Calculated properties

Ta1 V1 [P4/nmm], 2 + 2 superlattice
functional: r²SCAN
remark: doubtful
phonon resistivity ρ_ph perpendicular to c at T = 300 K: 34.68 μΩ-cm
ρ_ph(300 K) along c: 45.92 μΩ-cm
electron-phonon coupling constant λ: 1.619
electronic mean free path ℓ at 300 K: 1.420 nm
observed: Ta0.5V0.5 (alloy, Im-3m): electron–phonon coupling constant = 0.558 (by McMillan's formula, McMillan formula)

Ti4CdAg [P4/mmm]
functional: r²SCAN
phonon resistivity ρ_ph perpendicular to c at T = 300 K: 55.72 μΩ-cm
ρ_ph(300 K) along c: 33.65 μΩ-cm
electron-phonon coupling constant λ: 0.364
electronic mean free path ℓ at 300 K: 5.357 nm

Al1 Zr1 [P4/nmm]
functional: GGA-PBEsol
phonon resistivity ρ_ph perpendicular to c at T = 300 K: 26.88 μΩ-cm
ρ_ph(300 K) along c: 76.15 μΩ-cm
electron-phonon coupling constant λ: 0.783
electronic mean free path ℓ at 300 K: 3.333 nm
observed: Al1 Zr1 (Cmcm): resistivity = 105 μΩ cm (293 K)

As2 Ru2 Sr1 [I4/mmm]
functional: GGA-PBEsol
phonon resistivity ρ_ph perpendicular to c at T = 300 K: 47.77 μΩ-cm
ρ_ph(300 K) along c: 26.37 μΩ-cm
electron-phonon coupling constant λ: 0.414
electronic mean free path ℓ at 300 K: 6.242 nm